Simulation summary

compound	symmetry	system	functional	mean atomic volume [Å³/atom]	measured
Cd₃S₂Se	No. 164	-	PBE+D3(BJ)	20.9	-
ScIn₅N₆	No. 157	-	PET-OMat-S+D3(BJ) (machine-learned potential)	15.5	-
Ti₂Si₃C₅	No. 160	-	DFT (PBEsol)	11.3	-
K2Mn2O3	P21/c	-0.75% biaxial strain in the (100) plane	PET-OMat-S (machine-learned potential)	16.9	-
CsCl-type PdBe	-	-	PET-OMat-S (machine-learned potential)	11.3	volume = 11.13 Å³/atom (diffraction)
Si	C2/m	-	GFN1-xTB (tight binding)	22.9	Si (Fd-3m): volume = 20.02 Å³/atom (298 K, diffraction)
delta-GaSe	P63mc	-	PET-MAD-S 1.6+D3(BJ) (machine-learned potential)	24.4	volume = 24.41 Å³/atom (diffraction)
GaIn₃Se₂S₂	No. 160	+1.6% biaxial strain parallel to (0001)	MACE-MPA-0+D3(BJ) (machine-learned potential)	27.9	-